Simulation summary

| crystal | space group | system | theory | remark | result | lab value |
|---|---|---|---|---|---|---|
| C16H6S6 | C2/c | at 0.5 GPa | r2SCAN+D3(BJ) | - | longest distance from H to its first shell of neighbours 1.081 Å; change in volume -3.318 % | - |
| CoIr2Nb | Ama2 | - | r²SCAN | - | density of states within about 0.2 eV of the Fermi level 0.556 states/eV per atom; energy relative to the Cmcm structure 22.21 meV/atom | - |
| LaNaK2F6 | P4/mcc | - | BLYP+D3 | - | volume 18.9 Å³/atom | - |
| SnSeO5 | C2/c | at 6 GPa | r²SCAN | - | mean electron mass 0.45 m_e | - |
| ZnCu2Pt2 | R-3m | - | HISS | - | density of states within about 0.2 eV of the Fermi level 0.274 states/eV per atom | - |
| BiOF | R-3m | - | vdW-DF3-opt2 | - | volume 15.5 Å³/atom | BiOF (P4/nmm): volume = 14.57 Å³/atom (diffraction) |
| Ni4Co5WNb2 | Pmm2 | - | vdW-DF-C09 | doubtful | largest spin moment on one atom 0.001 μB | - |
| Pb3GeO | Pm-3m | - | SCAN+rVV10 | - | volume 24.1 Å³/atom | - |
| MoMg2O5 | Cmcm | at 15 GPa | DD-r2SCANH | - | calculated band gap 3.64 eV | - |
| Ga7Bi3As2Sb2 | R3m | - | PET-MAD-S 1.6 (machine-learned potential) | without LO-TO splitting | top optical phonon 251 cm-1 | - |
| gadolinium aluminum garnet (Al5Gd3O12) | - | - | HSE12s | - | calculated band gap 6.06 eV | optical gap = 5.87 eV (garnet, UV/vis absorption) |
| K2Al2Se3S | Pm | - | mBEEF | - | mean electron mass 0.36 m_e | - |